Computed values

DFT-PBE predicts that HfO2 (space group P42/nmc) has a calculated band gap of 4.6 eV. Experimentally, HfO2 (phase not stated) has a band gap of 6.0 eV (gate oxide).
HSE06@PBE predicts that ordered Ge0.25Si0.75O2 (space group C2) has a calculated band gap of 6.5 eV.
rev-vdW-DF2 predicts that Fe2CoPd2Ni3 (space group C2/m) has a density of states within about 0.2 eV of the Fermi level of 0.755 states/eV per atom, a spin polarisation near the Fermi level of -62.88 % and a largest spin moment on one atom of 2.873 μB.
DFT-r2SCAN predicts that KTaO3 (space group Pm-3m) (+1.6% biaxial strain in the (111) plane) (remark: doubtful) has a hole mass (harmonic mean over directions) of 1.516 m_e.
GFN1-xTB (tight binding) predicts that TaWMo2S8 (space group P-6m2) has a bulk modulus of 58 GPa.
LDA (VWN) gives potassium chromium disulfide (space group R-3m) a largest spin moment on one atom of 2.869 μB. When it is measured, the ordered moment is 3.04 μB (for Cr, powder neutron diffraction).
PET-OMat-S (machine-learned potential) gives Ti5NbC3N3 (space group Cm) (-2.4% uniaxial strain along [100]) a volume of 10 Å³/atom.
DFT (LDA) gives a sheet of GaSb3SeTe5 (remark: doubtful) an ionization energy of 5.1 eV.
PBE+D3(BJ) gives W3MoSe8 (space group Imm2) (+2% biaxial strain in the (010) plane) a calculated smallest direct gap of 1.237 eV.
DFT-r2SCAN gives CaLaNi2O6 (space group Fm-3m) (remark: doubtful: it includes the strain energy of another functional's geometry) a formation energy of -2.2 eV/atom.
r²SCAN+D3(BJ) predicts that selenium (space group P3121) (-1% uniaxial strain along [11-20]) (remark: doubtful: it relaxed to a cell whose proportions differ from the given one's by over 8%) has a mean electron effective mass of 0.21 m_e.
DFT-PBEsol gives ordered Mg0.75Cd0.25O (space group Cm) a volume of 12 Å³/atom.
DFT-PBE gives CaMnBi2 (space group P4/nmm) (remark: not the ground state) a lattice constant a of 4.563 Å, a lattice constant c of 10.53 Å, a density of 7.774 g/cm³, a mean distance to the nearest neighbour of 3.060 Å, a shortest distance from Mn to its first shell of neighbours of 2.815 Å and a longest distance from Mn to its first shell of neighbours of 2.815 Å. In the lab, it shows a = 4.498, c = 11.069 Å (295 K, neutron powder diffraction).
r²SCAN+rVV10 gives NaAu3S2 (space group C2/m) (at 6 GPa) a calculated band gap of 0.0 eV.
PBE+SOC gives Si2CGe (space group R3m) a density of states within about 0.2 eV of the Fermi level of 0.231 states/eV per atom and a mean Fermi velocity of 7.953 10⁵ m/s.
DFT-PBEsol predicts that CaZn9Co2 (space group P6/mmm) has a density of 7.129 g/cm³, a mean distance to the nearest neighbour of 2.499 Å, a lattice constant a of 8.295 Å, a lattice constant c of 2.917 Å and a mean distance from the Zn site to its first shell of neighbours of 2.676 Å.
MACE-MPA-0 (machine-learned potential) gives SnGe3Si2N8 (space group Pm) (-1.5% uniaxial strain along [100]) an energy relative to the unstrained cell of 1.511 meV/atom and a uniaxial stress, positive in tension of -2.578 GPa.
DFT-PBEsol gives iron carbide (space group Pnma) (-0.8% biaxial strain in the (001) plane) a longest distance from Fe to its first shell of neighbours of 1.962 Å and a strain normal to the (001) plane of 0.894 %.
SevenNet-l3i5 (machine-learned potential) predicts that SrCaRu2O6 (space group Imm2) (+0.75% uniaxial strain along [100]) has an energy relative to the unstrained cell of 0.323 meV/atom and a uniaxial stress, positive in tension of 1.115 GPa.
PBEsol+D3 gives CuSbBr4 (space group P2/m) a mean electron effective mass of 0.34 m_e.
DFT-PBEsol gives β1-NiZn (space group P4/mmm) a formation energy of -0.3 eV/atom.
DFT-PBE predicts that Ge4SiC3 (space group P3m1) has a density of states within about 0.2 eV of the Fermi level of 0.173 states/eV per atom.
HSE06@PBE gives ordered Ge0.5Si2.5N4 (space group I-4) a calculated band gap of 5.1 eV.
DFT-PBE gives magnesium hafnate (space group I4/mcm) (on the lattice of MgTiO3) a calculated smallest direct gap of 2.522 eV.
PET-OMat-S+D3(BJ) (machine-learned potential) gives ordered InAs0.5P0.5 (space group P-4m2) a lowest optical phonon at the zone centre (negative if imaginary) of 55.17 cm⁻¹.
DFT-PBEsol gives SnBi (space group Fm-3m) a volume of 31 Å³/atom.
DFT-r2SCAN predicts that BaHg (space group Pm-3m) has a volume of 36 Å³/atom.
HSE06@PBE gives In2AlGaO6 (space group R3) (+2.25% shear strain between [1-100] and [0001]) a calculated band gap of 3.8 eV.
DFT-PBEsol gives HfN (space group Fm-3m) (on the lattice of TiN) a mean distance to the nearest neighbour of 2.105 Å and a mean distance from the Hf site to its 6 nearest neighbours of 2.105 Å.
HSEsol gives a free-standing 2D crystal of Sb2SeTe2 (remark: doubtful) an ionization energy of 5.4 eV.
rSCAN predicts that Mn2SeSO8 (space group Amm2) (spins alternating (100) planes) has a largest spin moment on one atom of 4.457 μB.
DFT-PBEsol gives GaIn3O6 (space group R3) (on the lattice of ScIn3O6) a mean electron effective mass of 0.14 m_e.